Within r²SCAN+U, the (100) facet of monoclinic FePt2SbO8 (No. 3) is found to have a work function φ of 6.82 eV.
Within r²SCAN, tetragonal MgBeSi2As4 (No. 121) is found to have a K_0 of 74 GPa.
The (103) facet of monoclinic Zn3Si2O7 (No. 4) was studied in r²SCAN, where its γ_surf equals 0.77 J m-2.
Within r²SCAN, trigonal LiZn3 (No. 164) is found to have a modulus of elasticity in shear of 41 GPa and an E-modulus of 102 GPa.
2H-LiTaSe2 (P63/mmc) (temperature: 300, bands: hse06, carriers: holes, doping: 19) was studied in AMSET without the carriers' screening of phonons (r²SCAN's bands fitted to HSE06's, with spin-orbit coupling), where its μ_p at room temperature from AMSET equals 138 cm²/Vs, its AMSET hole mobility along the second-best axis at room temperature equals 175 cm²/Vs, its ratio of POP to total scattering rate for holes in the pristine crystal at room temperature equals 94 %, its polar optical phonon scattering rate of holes in the pure crystal at room temperature equals 23.2 per ps, its μ_p from AMSET at room temperature and 10¹⁹ holes/cm³ equals 76 cm²/Vs and its σ (p = 10¹⁹ cm⁻³, 300 K, AMSET) equals 122 S/cm.
trigonal PbDyBi3Si3O13 (No. 143) was studied in r²SCAN, where its volume equals 13.8 Å^3/atom.
Within Boltzmann equation in r²SCAN, cubic pyrochlore Y2Ge2O7 (temperature: 300) is found to have a BTE-calculated mean phonon thermal conductivity κ_ph at room temperature using the r²SCAN functional of 7.62 W/m·K, a lattice thermal conductivity along the least conductive direction at room temperature (r2SCAN) of 7.60 W/m·K, a lattice thermal conductivity anisotropy ratio κ_max/κ_min at room temperature (BTE, r2SCAN) of 1.00, a r2SCAN BTE mode-averaged phonon linewidth normalized by frequency at room temperature of 2.30 % and a relative coherence contribution to the lattice thermal conductivity at room temperature (BTE, r2SCAN) of 7.70 %.
The (201) facet of orthorhombic Co5Ni7 (No. 65) was studied in r²SCAN, where its work function φ equals 4.95 eV.
Within r²SCAN+rVV10, Rb2CuZnSiAs3 (Pm) is found to have a heat of formation of -0.31 eV atom⁻¹.
monoclinic In2Se3 (No. 8) was studied in HSE06, where its theoretical direct band gap equals 1.41 eV and its theoretical E_gap with SO coupling equals 0.99 eV. In experiments on In2Se3 (alpha, 3R rhombohedral, R3m), the band gap is 1.42 eV (single crystal, UV-vis absorption). In experiments on In2Se3 (phase not stated), the smallest direct gap is 1.42 eV (direct).
Within r²SCAN, monoclinic BeAs2 (No. 15) (temperature: 300) is found to have a c-axis phonon thermal conductivity κ_ph at room temperature (Boltzmann transport equation, r²SCAN meta-GGA) of 41.59 W/m·K.
rhombohedral Ca2InO(OH)3 (No. 160) (gap: HSE06, wavelength: 589, thickness: 500) was studied in an independent-particle absorption spectrum (r²SCAN, shifted to HSE06's gap), where its theoretical energy of the absorption threshold above the fundamental gap equals 0.56 eV, its index of refraction n for 589 nm light equals 3.88 and its birefringence value (Δn) at λ = 589 nm equals 2.661.
Within r²SCAN+rVV10, InSn2Br5 (I4/mcm) is found to have a volume of 30.4 Å^3/atom.
Within anisotropic Eliashberg theory in r²SCAN, rhombohedral Pd3BiTe (No. 146) is found to have an anisotropic Migdal–Eliashberg critical temperature T_c calculated with r²SCAN of 0.7 K.
monoclinic NaAuGa2S4 (No. 8) was studied in r²SCANh, where its heat of formation equals -0.83 eV atom⁻¹.
triclinic CuPt2TiO7 (No. 2) was studied in r²SCAN+U, from the elastic constants, where its longitudinal sound velocity v_l (polycrystalline average) equals 5.68 km/s, its transverse elastic wave velocity v_t of the polycrystalline material equals 2.86 km/s and its Debye characteristic temperature from elastic data equals 424 K.